Calculated properties

crystal & space group & case & observed & theory & result \\
\hline
Nb7Pb & I4/mmm & - & - & DFT-r2SCAN & density 9.486 g/cm^3; average nearest-neighbor distance 2.843 Å; lattice parameter a 4.702 Å; unit-cell edge length c 13.58 Å; ⟨dNN⟩ (Pb site, 8-fold coordination) 2.977 Å \\
alpha-TeO2 & P41212 & - & smallest direct gap = 3.79 eV (alpha-TeO2 (paratellurite), powder, diffuse reflectance spectroscopy) & DFT-HSE06 & calculated direct band gap 4.212 eV \\
WAu4 & I4/m & -1% strain applied along the [100] axis & - & EAM (force field) & atomic volume 17.4 Å³ per atom \\
Ta2Sn & P6_3/mmc & - & - & SevenNet-0 (machine-learned potential) & enthalpy of formation 0.04 eV/atom \\
CaMn2N3 & Cmcm & - & - & PET-OMat-S (machine-learned potential) & enthalpy of formation -0.50 eV/atom \\
C4Cl3CoO4Si & R3 & -0.75% strain applied along the [11-20] axis & - & r²SCAN+rVV10 & E_strain 0.019 meV per atom; σ (uniaxial, tension positive) -0.040 GPa \\
Ba2SiOSe3 & P21/m & - & - & DFT-PBEsol & atomic volume 29.2 Å³ per atom \\
TlPb2F5 & I4/mmm & - & - & vdW-DF3-opt2 & arithmetic mean of the Voigt and Reuss shear moduli 14.36 GPa; Hill Young's modulus EH 37.53 GPa; C11 96.23 GPa; C12 40.78 GPa; C13 8.74 GPa \\